Task: estimate the r2SCAN result for CsCl-type lithium auride (space group Pm-3m, no. 221) (1 + 1 superlattice).
Answer: DOS within ~0.4 eV of EF 0.223 states/eV per atom

Task: estimate the N12 result for AlB2-type ZrB2 (space group P6/mmm).
Answer: V/N 10 Å^3/atom
When it is measured, the volume is 10.18 Å³/atom (diffraction).

Task: estimate the LDA result for FeCo4Mn (space group P6/mmm) (+2.4% uniaxial strain along [0001]) (remark: doubtful).
Answer: DOS within ~0.2 eV of EF 1.178 states/eV per atom, spin polarization near the Fermi level -28.63 % and largest local spin magnetic moment μ_spin 2.555 Bohr magnetons

Task: estimate the OFR2 result for NiAs-type PtSn (space group P6_3/mmc, no. 194).
Answer: calculated VBM–CBM gap 0.0 eV
As measured, PtSn (P63/mmc) has a band gap of 0 eV (B8_1, a metal, no gap).